{"formula": "VNO₂F₆", "sg": "Cmmm", "xc": "r2SCAN+D3(BJ)", "remark": "without LO-TO splitting", "ω_max(Γ) [1/cm]": 2452}
{"formula": "GaAl₃P₂As₂", "sg": "R3m", "xc": "SevenNet-0 (machine-learned potential)", "remark": "without LO-TO splitting", "ω_max(Γ) [1/cm]": 400}
{"formula": "zinc-blende BeSe", "sg": "F-43m", "case": "-0.8% biaxial strain in the (110) plane", "xc": "DFT (LDA)", "E_strained − E_unstrained [meV per atom]": 1.371, "average in-plane normal stress (+ tensile, − compressive) [GPa]": -1.538}
{"formula": "NaN3", "sg": "I4/mcm", "xc": "vdW-DF-cx", "remark": "without LO-TO splitting", "ω_max(Γ) [1/cm]": 2026}
{"formula": "SrCu2SiS4", "sg": "I-42m", "case": "+3.6% biaxial strain in the (001) plane, other dimensions held", "experiment": "unstrained SrCu2SiS4 (P3121): band gap 3.04 eV (powder, 295 K, diffuse reflectance)", "xc": "DFT-HSE06", "theoretical band gap [eV]": 2.2}
{"formula": "W₃MoS₂Se₆", "sg": "Pmm2", "xc": "SCAN+rVV10", "theoretical band gap [eV]": 0.9}
{"formula": "K₃Ag₃Bi₂", "sg": "R3̄m", "xc": "r2SCAN-L", "theoretical band gap [eV]": 1.2}
{"formula": "SrS₃", "sg": "Aea2", "xc": "PBEsol+D3(BJ)", "enthalpy of formation [eV atom⁻¹]": -1.3}